Calculated properties

Calculations on VWO5 (Amm2) with LDA yield a net magnetization of 0.09 μB/atom.
Calculations on NaCl-type SrTe (-1.2% isotropic strain within the (111) plane) with GW (G0W0 from PBE) yield a calculated minimum direct energy gap of 3.458 eV. In experiments on unstrained SrTe (Fm-3m), the smallest direct gap is 3.6 eV (optical spectroscopy).
Calculations on C5Si (P3m1) (+1.5% biaxial strain in the (0001) plane, other dimensions held) with Tersoff (force field) (remark: doubtful: it relaxed to a cell whose proportions differ from the given one's by over 8%) yield an E(ε) − E(0) of 59.85 meV per atom and an average in-plane stress (σ_xx + σ_yy)/2 (tensile > 0) of 53.39 GPa.
Calculations on InGa2AlSe6 (Cm) with MACE-MPA-0+D3(BJ) (machine-learned potential) (remark: doubtful: it relaxed to a cell whose proportions differ from the given one's by over 8%) yield a formation energy per atom of -0.60 eV atom⁻¹.